Calculated properties

WC run on CsLiTeCl6 in P312, (11-20) surface, 6.6 Å film finished: electron affinity χ = 4.96 eV
HSE12s run on ordered Rb0.5Li0.5Cl in P4/nmm, #129, (100) surface plane, 11.8 Å thick film finished: electron affinity χ = 1.28 eV
PBEsol run on WSe2, nanosheet finished: electron affinity χ = 3.46 eV
PBEsol run on ZrAg2Cl6 in R-3, #148, (0001) surface plane, 17.5 Å thick film finished: electron affinity χ = 4.47 eV
rev-vdW-DF2 run on Ba4SbTe2Br in I4/mmm, #139, (100) surface plane, 10.3 Å thick film finished: electron affinity χ = 2.69 eV
PBEsol run on SnS in I4/m, #87, (100) surface plane, 16.6 Å thick film finished: electron affinity χ = 4.13 eV [experiment: SnS (orthorhombic (GeS-type, Pnma)): electron affinity 3.78 eV ((100) face, photoemission plus optical absorption)]
r2SCAN+rVV10 run on Pb2TaRuO6 in R-3, (11-20) surface, 8.5 Å film finished: electron affinity χ = 4.40 eV
HISS run on B5As3Sb2 in C2, (100) surface, 11.7 Å film finished: electron affinity χ = 5.06 eV
MS-B86bl run on ZnBaGe in P63/mmc, #194, (11-20) surface plane, 8.8 Å thick film finished: electron affinity χ = 2.62 eV
r2SCAN run on InKGe2O6 in C2/c, #15, (001) surface plane, 10.9 Å thick film finished: electron affinity χ = 4.18 eV
PBEsol run on Al2In3N2P3 in R3m, #160, (11-20) surface plane, 3.8 Å thick film finished: electron affinity χ = 3.83 eV
HSE06 run on ZnO in R3m, #160, (11-20) surface plane, 8.1 Å thick film finished: electron affinity χ = 3.95 eV [experiment: ZnO (P63mc): electron affinity 4.38 eV ((11-20) face)]
HISS+SOC run on Ba3Se2Po in P-3m1, #164, (10-10) surface plane, 12.3 Å thick film finished: electron affinity χ = 2.50 eV
LDA run on Ag2SnSe2Te in Cmc21, (010) surface, 7.5 Å film finished: electron affinity χ = 4.65 eV
r2SCAN run on Pb2UTeO8 in P21/c, #14, (001) surface plane, 4.0 Å thick film finished: electron affinity χ = 4.10 eV
vdW-DF-C09 run on InCa3N3 in Cmcm, #63, (001) surface plane, 5.0 Å thick film finished: electron affinity χ = 2.59 eV